First-principles data

At the DFT-PBE level, Ac2Co17 intermetallic (No. 166) shows a net magnetization of 1.35 μB per atom.

According to GW (G₀W₀@r²SCAN), Nd1 P1 S1 (No. 62) (remark: 4f levels left out) has a calculated bandgap of 1.03 eV.

According to DFT-PBE, Cl10 Pb7 Te2 (No. 6) has a D_calc of 5.65 g/cc, a formation energy with respect to competing phases of 55 meV atom⁻¹ and an atomisation energy per atom of 3.07 eV per atom.

At the DFT (r2SCAN) level, thallium monoiodide (No. 217) shows an atomic volume of 82.1 A^3/atom. Experiment gives TlI (Pm-3m) a volume of 36.99 Å³/atom (diffraction).

At the r²SCAN+rVV10 level, AgTaCl7 (silver tantalum chloride) (No. 12) (remark: the magnetic order is undecided) shows a maximum on-site magnetic moment of 0.38 μ_B, a volume magnetization μ_0M of 0.05 T and an energy of the lowest non-ferromagnetic order relative to the ferromagnetic state of 0.0 meV per magnetic atom.

At the r²SCAN+rVV10 level, Br2 Cl2 Co1 Li2 (No. 6) shows a D_calc of 3.54 g/cc, a formation energy with respect to competing phases of 28 meV atom⁻¹ and an atomisation energy per atom of 3.43 eV per atom.

According to DFT (r2SCAN), Mn2Ni3RuGa2 intermetallic (No. 160) has a bulk modulus B_0 of 175 GPa.

At the DFT (r2SCAN) level, RbCr5Te6Se2 (C2/m) shows a D_calc of 5.70 g/cc, a formation energy with respect to competing phases of -4 meV atom⁻¹ and an atomisation energy per atom of 3.31 eV per atom.